GGA-PBEsol predicts that SrPdAuSn2(100) [P4/nmm] (4.7 Å slab) has a surface energy σ of 0.8 J/m^2.
GGA-PBEsol gives TbB12 [Fm-3m] an a-axis length of 7.441 Å, a ρ of 4.654 g/cm³, an average nearest-neighbor distance ⟨dNN⟩ of 1.787 Å and a smallest interatomic separation of 1.705 Å. Experiment gives TbB12 (Fm-3m) a = 7.504 Å (cubic) and a density of 4.536 g/cm³ (X-ray density).
PBEsol+D3 gives a neutral Rb self-interstitial in RbCaCl3 [R3c] (30-atom host supercell, chemical potentials taken from the elemental phases) (remark: doubtful: it includes the strain energy of another functional's geometry) a defect formation enthalpy ΔHf of 1.5 eV.
r²SCAN gives Gd2S3-type Y2O3 a compression modulus of 156 GPa. When Y2O3 (Ia-3) is measured, the bulk modulus is 146 GPa (powder, equation of state).
r2SCAN+rVV10 gives Nb8Ni(100) [I4/mmm] (14.3 Å slab) a theoretical bandgap energy of 0.0 eV.
GGA-PBEsol predicts that a (100) film of Ag4Zn5 (about 8 Å thick ({110} on the underlying cubic axes), with Cu for the outermost Ag) has a work function of 4.2 eV.
MVS predicts that La2OS2(010) [Cmc21] (22.9 Å slab) has an ionization potential of 5.0 eV.
r²SCAN gives MgCrF6(11-20) [P312] (12.0 Å slab) an ionization potential of 8.8 eV.